| compound | symmetry | case | functional | work function Φ [eV] | experimental value |
|---|---|---|---|---|---|
| B1 niobium(IV) carbide | - | (001) surface plane, 6.7 Å slab | DFT (PBE) | 3.52 | NbC (Fm-3m): work function = 4.02 eV (298 K) |
| PtNiGe2 | Pmn21 | (100) surface, 7.1 Å film | DFT (PBEsol) | 4.56 | - |
| rock salt indium(II) selenide | Fm-3m | (110) surface plane, 6.3 Å slab | DFT (r2SCAN) | 4.70 | InSe (R3m): work function = 4.5 eV ((001) face, XPS secondary-electron cutoff) |
| Ta₂NbIr | Fm-3m | (110) surface plane, 9.0 Å slab | optB86b-vdW | 4.78 | - |
| ordered Sc₀.₆In₀.₄N | C2/m | (100) surface plane, 9.2 Å slab | DFT (r2SCAN) | 5.21 | - |
| CeCu₂SiGe | I4mm | (100) surface plane, 4.1 Å slab | DFT (PBEsol) | 3.98 | - |
| W₂Mo | Fmmm | (001) surface plane, 13.5 Å slab | DFT (PBE) | 4.78 | - |
| RbMnTe2 | I-4m2 | (100) surface, 6.5 Å film | DFT (PBEsol) | 3.84 | - |